DFT results

We ran DFT-PBE on VTaO$_5$ (P2$_1$/m) (+1% equibiaxial strain in (100)) and found that its d$_{max}$ from V to its first coordination shell is 2.025 angstrom and its out-of-plane strain ε$_⊥$ for the (100) orientation is -0.760 %. We ran PET-OMat-S (machine-learned potential) on Ni$_4$PdPtFe$_2$ (Pmmm) (-2% equibiaxial strain in (001)) and found that its energy relative to the unstrained structure is 7.425 meV per atom and its mean in-plane stress σ$_∥$ (positive = tensile) is -4.756 GPa. When NiRu$_3$Si$_8$ (R-3m) (fixed Co$_3$NiSi$_8$ cell) is calculated with DFT-PBE, the DOS near E$_F$ (about ±0.4 eV) is 0.420 states/eV per atom. When vacancy-ordered double perovskite Rb2WCl6 (Fm-3m) is calculated with revPBE, the average volume per atom is 32 Å3/atom. As measured, it has a volume of 27.42 Å³/atom (293 K, diffraction). When Pd$_8$PI (P-4) is calculated with PET-OMat-S (machine-learned potential), the average volume per atom is 17 Å3/atom. We ran DFT (r2SCAN) on SrMn4InO7 (Cmc21) and found that its highest spin moment of any atom is 4.340 μB. When theta-TaN (P-6m2) is calculated with DFT-PBE, the total DOS at the Fermi energy is 0.034 states/eV per atom. When a sheet of Pt3SeS5 (+1.5% biaxial strain in its plane) is calculated with rSCAN (remark: doubtful), the ionisation energy is 6.7 eV. We ran PBE0 on AuCl (P42/ncm) and found that its theoretical minimum direct band gap is 3.504 eV. We ran DFT (LDA) on B1 YSb (fixed YBi cell) and found that its theoretical E$_g$ is 0.0 eV. We ran DFT-PBE on ZrNbN2 (P-1) (remark: doubtful: it includes the strain energy of another functional's geometry) and found that its configurational energy (Pmma ordering taken as zero) is -20.74 meV per atom. When Zn3InAlO6 (R3m) is calculated with r2SCAN+D3(BJ), the average volume per atom is 11 Å3/atom. When ordered ZnS$_{0.5}$Se$_{0.5}$ (P3m1) is calculated with DFT-PBE, the softest optical mode frequency at q = 0 (negative if unstable) is 44.12 1/cm. When Ru4CoPtNi2 (P4/mmm) is calculated with vdW-DF, the DOS near E$_F$ (about ±0.2 eV) is 1.423 states/eV per atom, the spin polarization around the Fermi energy is -8.70 % and the highest spin moment of any atom is 1.158 μB. When CaCl2 (R-3m) is calculated with PBE+D3(BJ), the conduction-band effective mass is 0.93 m_0. When K$_2$Si$_4$O$_9$ (P-1) (-2.4% uniaxial deformation along [100]) is calculated with DFT-PBEsol, the average volume per atom is 16 Å3/atom. When unstrained K2Si4O9 (P63/m) is measured, the volume is 12.00 Å³/atom (diffraction). When Al$_3$PAsSb (Cm) is calculated with PET-OMat-S (machine-learned potential), the softest optical mode frequency at q = 0 (negative if unstable) is 77.32 1/cm. We ran PET-OMat-S (machine-learned potential) on HfFeO$_3$ (R-3) and found that its average volume per atom is 12 Å3/atom. We ran DFT-PBE on Al$_2$BiLaO$_6$ (R32) (+1.5% equibiaxial strain in (0001)) (remark: doubtful) and found that its hole effective mass (harmonic mean over directions) is 1.749 m_0. We ran DFT-PBEsol on Ga$_6$Se$_7$ (P2$_1$/m) (under 4 GPa pressure) and found that its d$_{max}$ from Se to its first coordination shell is 2.700 angstrom and its ΔV/V$_0$ is -6.698 %. When perovskite-type ErRh₃C is calculated with revPBE+U, the average volume per atom is 15 Å3/atom. We ran DFT-PBEsol on ScAlO$_3$ (P3m1) and found that its elastic tensor component C$_{33}$ is 68.09 GPa, its elastic tensor component C$_{44}$ is 33.87 GPa, its Poisson's ratio ν$_H$ in the Hill approximation is 0.270, its polycrystalline P-wave velocity is 6.824 km/s, its S-wave velocity of the polycrystalline material is 3.830 km/s and its Debye temperature (elastic) is 569.6 K. Measurements on ScAlO3 (perovskite, Pnma) find a longitudinal speed of sound of 10.08 km/s (isotropic aggregate) and a transverse speed of sound of 5.72 km/s (isotropic aggregate value). When Mo4SeTe7 (Pm) (-2.4% biaxial strain in the (001) plane) is calculated with rev-vdW-DF2, the mean in-plane stress σ$_∥$ (positive = tensile) is -4.095 GPa. When GeSi2O6 (C2) (-1.2% uniaxial strain along [001]) is calculated with DFT-PBE (remark: doubtful), the hole effective mass (harmonic mean over directions) is 3.107 m_0.